First-principles data

formula; space group; case; method; remark; result; experimental value
orthorhombic zirconium scandium nitride (ZrSc₂N₃); Immm; -; PET-OMat-S (machine-learned potential); -; "Hill shear modulus 153.9 GPa; Hill-averaged Young's modulus 370.7 GPa; highest phonon frequency at q = 0 for the cell used in the calculation 539.2 cm⁻¹; ZrN–ScN mixing energy (Fm3̄m endmembers as reference) -46.30 meV/atom; ν_VRH 0.204; aggregate compressional wave velocity VP 8.862 km/s"; -
monoclinic ordered Sn₀.₅Ge₀.₂₅Si₀.₂₅; C2/m; (110) surface, 18.3 Å slab, dangling bonds saturated with H; PBE; -; calculated minimum direct band gap 0.310 eV; -
NaCl-type InSe; -; -; PBE; -; average volume per atom 25.9 A^3/atom; -
scheelite-type VYO₄; -; (001) surface, 11.1 Å thin film; r2SCAN; -; E_vac − E_VBM 7.59 eV; -
monoclinic BiSb₃Se₂Te₄; Cm; -; PBE+D3(BJ); -; average volume per atom 30.9 A^3/atom; -
Zr3CN2; P-3m1; neutral B interstitial, 24-atom cell, from the pure elements; PET-MAD-S 1.6 (machine-learned potential); -; defect formation enthalpy ΔHf 3.68 eV; -
orthorhombic WNbS₃Se; Pmm2; -; GFN1-xTB (tight binding); -; N(E) within ~0.4 eV of EF 0.574 states/eV per atom; -
trigonal Hg₃SSeTe; P3m1; (112̄0) surface, 6.7 Å thin film; PBE; -; electron affinity χ 4.59 eV; -
cubic ordered InSb₀.₇₅P₀.₂₅; P4̄3m; neutral In-on-Sb antisite, 32-atom supercell; r2SCAN; -; "average outward displacement of the defect's nearest neighbors -0.040 Å; max. displacement of host atoms 0.183 Å"; -
orthorhombic cadmium mercury zinc telluride (CdHgZnTe₃); Imm2; neutral Cd monovacancy, 30-atom supercell; PBE; -; "average outward displacement of the defect's nearest neighbors -0.253 Å; max. displacement of host atoms 0.323 Å"; -
alpha-quartz GeO2; P3121; -; r2SCAN+D3(BJ); -; "calculated largest energy gap near the Fermi level 4.249 eV; calculated energy gap between occupied and unoccupied states 4.249 eV"; band gap = 6.6 eV (hexagonal, quartz type)
tetragonal titanium cobalt indium nitride (Ti₅CoIn₂N₂); I4/mmm; -; PBEsol; not the ground state; "lattice constant a 5.858 Å; c-axis length 7.997 Å"; -
CuPt-ordered GaP₀.₅As₀.₅; R3m; (112̄0) surface, 4.0 Å thin film; PBE+D3(BJ); -; E_vac − E_VBM 5.44 eV; -
delafossite CoPdO₂; R3̄m; -; PBEsol; doubtful; N(E) within ~0.2 eV of EF 0.265 states/eV per atom; -
orthorhombic HInO₂; Pmn2₁; (100) surface, 4.9 Å thin film; MACE-MPA-0 (machine-learned potential); -; E_surf 1.29 J m⁻²; -
trigonal zirconium selenide (ZrSe₂); P3̄m1; at a (0001) biaxial strain of +0.75%; PBE+D3(BJ); -; "lattice constant a 3.768 Å; c-axis length 6.022 Å"; unstrained ZrSe2 (C6, P-3m1): a = 3.76, c = 6.15 Å (298 K, Zr-rich Zr1+xSe2)
Al3PAs2; P3m1; S substituting for P, 1 in 4; PBEsol; doubtful; "total spin magnetic moment of the cell 0.219 μB; maximum spin magnetic moment on a single atom 0.007 μB"; -
GaAlNP; P3m1; Si substituting for P, 1 in 9; PBEsol; -; calculated energy gap between occupied and unoccupied states 0.000 eV; -
TiGeSi; -; (010) film, about 9 Å thick (on the ordered crystal's own axes); PBE; -; workfunction 3.89 eV; -
InGaAlSb3; P1; neutral In vacancy (site 2 of 2), 24-atom cell, from the pure elements; PBE; doubtful: it includes the strain energy of another functional's geometry; defect formation enthalpy ΔHf 1.89 eV; -
gamma-TaNO; -; (001) surface, 12.8 Å thin film; HSE06@PBE; -; calculated minimum direct band gap 3.058 eV; bulk TaNO (C2/m): smallest direct gap = 2.59 eV (powder, optical)
cubic MnKF₃; -; -; PBE; -; maximum spin magnetic moment on a single atom 4.476 μB; ordered moment = 5.1 μB (perovskite, for Mn, neutron diffraction)
rock-salt CaS; -; -; HSE03; -; calculated energy band gap 3.13 eV; band gap = 4.41 eV
orthorhombic MoPt₂ intermetallic; Immm; -; PET-MAD-S 1.6 (machine-learned potential); -; ΔHf -0.38 eV/atom; -
In2GaAl2As5; Cm; neutral Al-on-As antisite (next to 4 In), 30-atom cell, from the pure elements; PBE+D3(BJ); doubtful: it includes the strain energy of another functional's geometry; defect formation enthalpy ΔHf 2.16 eV; -
orthorhombic Zr₃RhCu₂ intermetallic; Cmmm; (100) surface, 6.8 Å thin film; PBEsol; -; N(E) within ~0.2 eV of EF 1.255 states/eV per atom; -
trigonal GeSi₂; P3̄m1; (112̄0) surface, 5.8 Å slab, dangling bonds saturated with H; SCAN; -; E_vac − E_VBM 4.97 eV; -
3C-AlN; -; (110) surface, 6.2 Å thin film; PBEsol+D3; -; calculated minimum direct band gap 2.693 eV; AlN (F-43m): smallest direct gap = 5.93 eV (film, spectroscopic ellipsometry)
monoclinic ruthenium nickel germanide (RuNiGe₂); P2₁; (100) surface, 4.8 Å thin film; PBE+rVV10L; doubtful: it includes the strain energy of another functional's geometry; E_surf 1.62 J m⁻²; -
hexagonal ordered W₀.₂₅Mo₀.₇₅N; P6̄m2; -; PBE; doubtful: it includes the strain energy of another functional's geometry; ΔHf -0.45 eV/atom; -
orthorhombic SnBi intermetallic; Imm2; neutral Bi monovacancy, (100) biaxial strain ε = +2.4%, 32-atom cell, Sn-rich limit; PBE; doubtful: it includes the strain energy of another functional's geometry; defect formation enthalpy ΔHf 0.36 eV; -
monoclinic hafnium titanium sulfide (Hf₂TiS₆); C2/m; sheet, thickness 1 layer; PET-MAD-S 1.6+D3(BJ) (machine-learned potential); -; cleavage energy 0.39 J m⁻²; -